First-principles data

crystal, space group, method, remark, ΔH_f [eV per atom], observed
MgRuO3, "C2/c, no. 15", PBEsol, doubtful: it includes the strain energy of another functional's geometry, -1.58, -
YTaO4, I-4m2, SevenNet-l3i5 (machine-learned potential), -, -3.19, "YTaO4 (M' monoclinic, P2/c): formation enthalpy = -2067 kJ/mol (powder, 298 K, oxide melt solution calorimetry with literature oxide enthalpies)"
Pb3ZrSn2O9, "Cm, no. 8", r2SCAN, doubtful: it includes the strain energy of another functional's geometry, -1.97, -
Li2HfWO6, R3, PBE, -, -2.62, -